Simulation summary

palladium nickel germanide PdNiGe₂ (Pmn2₁)
functional: GGA-PBEsol
length of lattice vector a: 3.519 angstrom
unit cell dimension b: 5.536 angstrom
c: 5.978 angstrom
density ρ: 8.850 g/cm3
mean distance to the closest neighbouring atom: 2.406 angstrom

ScGaAlInO₆ (R3), +0.75% uniaxial deformation along [0001]
functional: LDA
length of lattice vector a: 5.105 angstrom
c: 13.70 angstrom
density ρ: 5.679 g/cm3
mean distance to the closest neighbouring atom: 1.947 angstrom
shortest O nearest-neighbour distance: 1.901 angstrom
longest O–neighbour distance in the first coordination sphere: 2.266 angstrom

beta-tridymite silicon dioxide, pressure: 4 GPa
functional: r²SCAN
length of lattice vector a: 5.194 angstrom
c: 8.472 angstrom
density ρ: 2.016 g/cm3
mean distance to the closest neighbouring atom: 1.590 angstrom
shortest O nearest-neighbour distance: 1.590 angstrom
longest O–neighbour distance in the first coordination sphere: 1.590 angstrom
observed: SiO2 (high tridymite, P63/mmc) at ambient pressure: density = 2.2 g/cm³ (high-temperature form); SiO2 (high-tridymite, hexagonal, P63/mmc) at ambient pressure: a = 5.03, c = 8.22 Å

Ir3Pt (Cmmm)
functional: GGA-PBE
length of lattice vector a: 5.497 angstrom
unit cell dimension b: 7.782 angstrom
c: 2.764 angstrom
density ρ: 21.68 g/cm3
mean distance to the closest neighbouring atom: 2.749 angstrom
shortest Ir nearest-neighbour distance: 2.749 angstrom

tungsten chromium phosphide W₃CrP₈ (Cm)
functional: GGA-PBE
length of lattice vector a: 8.460 angstrom
unit cell dimension b: 3.149 angstrom
c: 12.97 angstrom
angle β between the conventional lattice vectors a and c: 95.20 degrees

In₂GeHfO₇ (Cm), (001) biaxial strain, ε = +1.5%
functional: GGA-PBEsol
length of lattice vector a: 6.780 angstrom
unit cell dimension b: 9.043 angstrom
c: 5.212 angstrom
density ρ: 6.292 g/cm3
mean distance to the closest neighbouring atom: 1.892 angstrom
shortest Ge nearest-neighbour distance: 1.737 angstrom

ordered Ge₁.₅Si₁.₅N₄ (P6̄)
functional: GGA-PBEsol
length of lattice vector a: 7.833 angstrom
c: 2.994 angstrom
density ρ: 4.323 g/cm3
mean distance to the closest neighbouring atom: 1.766 angstrom
shortest N nearest-neighbour distance: 1.736 angstrom
longest N–neighbour distance in the first coordination sphere: 1.855 angstrom

tantalum niobium molybdenum carbide Ta₂Nb₂Mo₂C₃ (C2/m), (001) biaxial strain, ε = +1.5%
functional: GGA-PBEsol
length of lattice vector a: 11.23 angstrom
unit cell dimension b: 3.128 angstrom
c: 7.098 angstrom
density ρ: 10.61 g/cm3
mean distance to the closest neighbouring atom: 2.139 angstrom
shortest Mo nearest-neighbour distance: 2.131 angstrom

breithauptite (nickel monoantimonide), (0001) biaxial strain, ε = +2%
functional: r²SCAN
length of lattice vector a: 4.004 angstrom
c: 5.043 angstrom
density ρ: 8.557 g/cm3
mean distance to the closest neighbouring atom: 2.578 angstrom
shortest Ni nearest-neighbour distance: 2.522 angstrom
longest Ni–neighbour distance in the first coordination sphere: 2.633 angstrom
observed: unstrained NiSb (NiAs type, P63/mmc): a = 3.92 Å; unstrained NiSb (breithauptite, P63/mmc): density = 8.74 g/cm³ (X-ray density)

cobalt platinum nickel germanide Co₂PtNiGe₈ (C2/m), (001) biaxial strain, ε = +1.6%
functional: r²SCAN
length of lattice vector a: 13.64 angstrom
unit cell dimension b: 4.101 angstrom
c: 6.894 angstrom
density ρ: 8.342 g/cm3
mean distance to the closest neighbouring atom: 2.440 angstrom
shortest Pt nearest-neighbour distance: 2.565 angstrom

WMoO4 (Cmmm), -0.75% uniaxial strain along [010]
functional: GGA-PBE
length of lattice vector a: 7.009 angstrom
unit cell dimension b: 6.991 angstrom
c: 2.727 angstrom
density ρ: 8.546 g/cm3
mean distance to the closest neighbouring atom: 1.973 angstrom
shortest W nearest-neighbour distance: 1.959 angstrom

PtCdC2 (P4/nmm), at 10 GPa
functional: GGA-PBE
length of lattice vector a: 3.848 angstrom
c: 6.954 angstrom
density ρ: 10.69 g/cm3
mean distance to the closest neighbouring atom: 1.759 angstrom
shortest Cd nearest-neighbour distance: 2.169 angstrom
longest Cd–neighbour distance in the first coordination sphere: 2.169 angstrom

Eu-Ni-Pb-Sn compound Eu₅Ni₆Pb₄Sn₁₄ (F4̄3m)
functional: PBE+U
length of lattice vector a: 14.22 angstrom

Mg-Ho-Co-Cu compound Mg₂HoCoCu₈ (P6₃/mmc)
functional: GGA-PBE
length of lattice vector a: 4.977 angstrom
c: 16.24 angstrom

titanium oxide Ti₃O (P312), (0001) biaxial strain, ε = +1%
functional: GGA-PBEsol
length of lattice vector a: 5.148 angstrom
c: 14.01 angstrom
density ρ: 4.943 g/cm3
mean distance to the closest neighbouring atom: 2.094 angstrom
shortest Ti nearest-neighbour distance: 2.093 angstrom
longest Ti–neighbour distance in the first coordination sphere: 2.099 angstrom
observed: unstrained Ti3O (P312): a = 5.142, c = 14.308 Å (cell quoted from ICSD entry 36055)

Cu₅F₃Cl₂ (R3̄m), pressure: 3 GPa
functional: r²SCAN
length of lattice vector a: 3.513 angstrom
c: 35.05 angstrom
density ρ: 5.927 g/cm3
mean distance to the closest neighbouring atom: 2.303 angstrom
average distance from the Cu site to its 6 nearest neighbors: 2.347 angstrom

VSe2 (P-3m1), at 3 GPa
functional: r²SCAN+D3(BJ)
length of lattice vector a: 3.292 angstrom
c: 5.921 angstrom
density ρ: 6.240 g/cm3
mean distance to the closest neighbouring atom: 2.452 angstrom
average distance from the V site to its 6 nearest neighbors: 2.452 angstrom
observed: VSe2 (1T polytype, P-3m1) at ambient pressure: a = 3.358, c = 6.101 Å (300 K, powder X-ray diffraction)

Hf₂Ti₂CN₃ (R3m), (0001) biaxial strain, ε = -1%
functional: GGA-PBE
length of lattice vector a: 3.112 angstrom
c: 30.78 angstrom
density ρ: 9.780 g/cm3
mean distance to the closest neighbouring atom: 2.187 angstrom
shortest C nearest-neighbour distance: 2.155 angstrom
longest C–neighbour distance in the first coordination sphere: 2.245 angstrom

ordered MoSe₀.₅Te₁.₅ (P3m1)
functional: PBE+D3(BJ)
length of lattice vector a: 3.440 angstrom
c: 13.45 angstrom
density ρ: 7.874 g/cm3
mean distance to the closest neighbouring atom: 2.657 angstrom

cesium thallium iron fluoride Cs₂TlFeF₆ (Fm3̄m)
functional: PBE+U
length of lattice vector a: 9.377 angstrom
observed: a = 9.222 Å (cubic elpasolite)

Ga₂B₂N₃As (Pmm2), pressure: 2 GPa
functional: rev-vdW-DF2
length of lattice vector a: 3.080 angstrom
unit cell dimension b: 6.169 angstrom
c: 5.449 angstrom
density ρ: 4.459 g/cm3
mean distance to the closest neighbouring atom: 1.624 angstrom
average distance from the As site to its 2 nearest neighbors: 1.859 angstrom

strontium zirconium ruthenium silicide SrZrRu₆Si₄ (P6/mmm), pressure: 4 GPa
functional: GGA-PBEsol
length of lattice vector a: 5.440 angstrom
c: 7.209 angstrom
density ρ: 8.067 g/cm3
mean distance to the closest neighbouring atom: 2.501 angstrom
shortest Ru nearest-neighbour distance: 2.361 angstrom
longest Ru–neighbour distance in the first coordination sphere: 2.720 angstrom

lead oxide Pb₆O (P3̄1c)
functional: GGA-PBEsol
length of lattice vector a: 6.066 angstrom
c: 11.62 angstrom
density ρ: 11.29 g/cm3
mean distance to the closest neighbouring atom: 2.534 angstrom
shortest O nearest-neighbour distance: 2.534 angstrom
longest O–neighbour distance in the first coordination sphere: 2.534 angstrom

cubic aluminium arsenide
functional: r²SCAN
length of lattice vector a: 5.676 angstrom
density ρ: 3.701 g/cm3
mean distance to the closest neighbouring atom: 2.458 angstrom
observed: a = 5.661 Å (cubic, 300 K), density = 3.73 g/cm³ (300 K)